Task: estimate the HSE06 result for C15 ZrZn2 (Fd-3m).
Answer: unit cell dimension a 7.407 Å
Measurements on it find a = 7.396 Å (C15 Cu2Mg type).

Task: estimate the BEEF-vdW result for MAX-phase V2GeC.
Answer: unit cell dimension a 3.006 Å and c lattice constant 12.228 Å
When it is measured, a = 2.999, c = 12.242 Å (293 K, powder XRD).

Q: What does vdW-DF-cx give for EuZn2P2 (P-3m1)?
A: The unit cell dimension a is 4.039 Å and the c lattice constant is 6.753 Å.
In experiments on it, a = 4.078, c = 6.983 Å (15 K, powder XRD).

Q: What does rev-vdW-DF2 give for L12 LuPt3 (Pm-3m)?
A: The unit cell dimension a is 4.059 Å.
Experimentally, it has a = 4.027 Å (X-ray powder diffraction).